DFT-PBEsol gives Nb (Im-3m) a density of states within about 0.2 eV of the Fermi level of 1.530 states/eV per atom and a mean Fermi velocity of 5.558 10⁵ m/s.
DFT-PBE gives Ta2CoAl (Pmmm) a density of states within about 0.2 eV of the Fermi level of 0.862 states/eV per atom.
DFT-PBEsol predicts that a freestanding sheet of NbMoS3Se has a density of states within about 0.2 eV of the Fermi level of 0.580 states/eV per atom.
DFT-PBE gives ScTi2FeO6 (R3) a density of states within about 0.2 eV of the Fermi level of 0.367 states/eV per atom, a spin polarisation near the Fermi level of -99.34 % and a largest spin moment on one atom of 3.353 μB.
PBE+D3(BJ) predicts that SnTiSSe3 (P3m1) (on the lattice of SnGeSSe3) has a density of states within about 0.2 eV of the Fermi level of 0.148 states/eV per atom.
DFT (LDA) predicts that Sr2SnRuO6 (I4/m) has a density of states within about 0.2 eV of the Fermi level of 0.480 states/eV per atom, a spin polarisation near the Fermi level of -91.94 % and a largest spin moment on one atom of 1.363 μB.
DFT-PBEsol gives a freestanding sheet of WVSe4 (on the lattice of WMoSe4) a density of states within about 0.2 eV of the Fermi level of 0.491 states/eV per atom, a spin polarisation near the Fermi level of -13.80 % and a largest spin moment on one atom of 0.587 μB.
DFT (LDA) gives B31 NiSi a density of states within about 0.2 eV of the Fermi level of 0.257 states/eV per atom.
DFT-PBEsol predicts that ZrMoC2 (R-3m) (at 9 GPa) has a density of states within about 0.2 eV of the Fermi level of 0.318 states/eV per atom and a mean Fermi velocity of 5.080 10⁵ m/s.
DFT (LDA) predicts that NbWS3Se (P3m1) (-2% biaxial strain in the (0001) plane) has a density of states within about 0.2 eV of the Fermi level of 0.482 states/eV per atom.
DFT-PBEsol predicts that a freestanding sheet of TiSnSe4 (+0.8% biaxial strain in its plane) has a density of states within about 0.2 eV of the Fermi level of 0.206 states/eV per atom, an energy relative to the unstrained cell of 0.862 meV/atom and a mean in-plane stress, positive in tension of 0.608 N/m.
PBE+D3(BJ) gives WPBr (P-6m2) a density of states within about 0.2 eV of the Fermi level of 0.828 states/eV per atom.
DFT-r2SCAN predicts that Pt5Rh3 (I4/mmm) has a density of states within about 0.2 eV of the Fermi level of 1.714 states/eV per atom.
DFT-PBE gives GeMoCSn (P3m1) a density of states within about 0.2 eV of the Fermi level of 0.364 states/eV per atom and a mean Fermi velocity of 3.953 10⁵ m/s.
revTPSS gives CoNiB (Fmmm) (-3.6% biaxial strain in the (100) plane) a density of states within about 0.2 eV of the Fermi level of 0.812 states/eV per atom, a spin polarisation near the Fermi level of -36.15 %, a largest spin moment on one atom of 0.762 μB, an energy relative to the unstrained cell of 40.49 meV/atom and a mean in-plane stress, positive in tension of -21.92 GPa.
WC gives ordered InP0.5Sb0.5 (R-3m) a density of states within about 0.2 eV of the Fermi level of 0.469 states/eV per atom and a mean Fermi velocity of 8.094 10⁵ m/s.
PW91 gives ordered MnS0.5Te0.5 (P3m1) (on the lattice of Cd2STe) (remark: doubtful) a density of states within about 0.2 eV of the Fermi level of 0.263 states/eV per atom and a spin polarisation near the Fermi level of -39.88 %.
DFT-PBE predicts that Mn3Ga (P21/m) (+1% biaxial strain in the (010) plane, other dimensions held) (remark: doubtful: the run may have ended in a false, metastable or unconverged electronic or spin state) has a density of states within about 0.2 eV of the Fermi level of 0.809 states/eV per atom and a largest spin moment on one atom of 2.741 μB. Experimentally, unstrained Mn3Ga (I4/mmm) has an ordered moment of 3 μB (powder, for Mn, neutron diffraction).
DFT-PBE gives PbTiN2 (R-3m) (at 8 GPa) a density of states within about 0.2 eV of the Fermi level of 0.144 states/eV per atom.
revTPSS predicts that CuGaO2 (P4/mmm) has a density of states within about 0.2 eV of the Fermi level of 0.469 states/eV per atom and a mean Fermi velocity of 4.056 10⁵ m/s.
DFT (LDA) gives Fe2Co3Cu3 (P4mm) a density of states within about 0.2 eV of the Fermi level of 0.844 states/eV per atom, a spin polarisation near the Fermi level of -56.78 % and a largest spin moment on one atom of 2.716 μB.
PBE+D3(BJ) predicts that NbPBr (P-6m2) (+1.5% biaxial strain in the (0001) plane) (remark: doubtful) has a density of states within about 0.2 eV of the Fermi level of 0.423 states/eV per atom.
DFT (LDA) gives GeZrN2 (P-6m2) (remark: doubtful) a density of states within about 0.2 eV of the Fermi level of 0.290 states/eV per atom and a mean Fermi velocity of 2.640 10⁵ m/s.
DFT-PBE predicts that GdYO2 (R3m) (+2% biaxial strain in the (0001) plane, other dimensions held) (remark: doubtful) has a density of states within about 0.2 eV of the Fermi level of 0.829 states/eV per atom and a spin polarisation near the Fermi level of 3.39 %.
DFT (LDA) predicts that Au (Im-3m) (remark: doubtful) has a density of states within about 0.2 eV of the Fermi level of 0.279 states/eV per atom.
WC gives NiAs-type BiPt a density of states within about 0.2 eV of the Fermi level of 0.484 states/eV per atom and a mean Fermi velocity of 8.678 10⁵ m/s.
WC gives TiCoCuAl (P4mm) (+1.6% biaxial strain in the (001) plane) a density of states within about 0.2 eV of the Fermi level of 0.757 states/eV per atom and a mean Fermi velocity of 2.878 10⁵ m/s.
DFT-PBE predicts that Ta3Mo (P4/mmm) (-0.75% biaxial strain in the (001) plane) has a density of states within about 0.2 eV of the Fermi level of 1.078 states/eV per atom.
DFT (LDA) gives InBNP (P3m1) a density of states within about 0.2 eV of the Fermi level of 0.349 states/eV per atom.
DFT-PBEsol predicts that CuZr (Cmcm) has a density of states within about 0.2 eV of the Fermi level of 0.919 states/eV per atom, a mean Fermi velocity of 2.435 10⁵ m/s and an energy relative to the Cm structure of 5.67 meV/atom.
DFT-r2SCAN gives TaRuRhCo (Pmmm) (-1.5% uniaxial strain along [010]) a density of states within about 0.2 eV of the Fermi level of 0.780 states/eV per atom and a mean Fermi velocity of 4.193 10⁵ m/s.
WC gives HfTa2C2Si (P-3m1) a density of states within about 0.2 eV of the Fermi level of 0.601 states/eV per atom.